First-principles data

| formula | space group | functional | heat of formation [eV atom⁻¹] | experiment |
|---|---|---|---|---|
| Tb2Co3Ge5 | Ibam | r2SCAN | -0.55 | - |
| 2H-molybdenum diselenide | P63/mmc | r2SCAN+rVV10 | -0.76 | formation enthalpy = -0.8091 eV/atom (powder, 298.15 K, fluorine-combustion calorimetry) |
| NbIBr2Cl | Immm | r2SCAN+rVV10 | -1.07 | - |
| Ba2Mg | I4/mmm | vdW-DF3-opt2 | -0.06 | - |
| TiSe5 | Cmcm | vdW-DF3-opt2 | -0.59 | - |
| Ag2HgGeSe2S2 | C2 | r2SCAN+rVV10 | -0.25 | - |
| RbHg2Br5 | P21/m | r2SCAN+rVV10 | -0.92 | - |
| YHfNi | Cmcm | r2SCAN+rVV10 | -0.22 | - |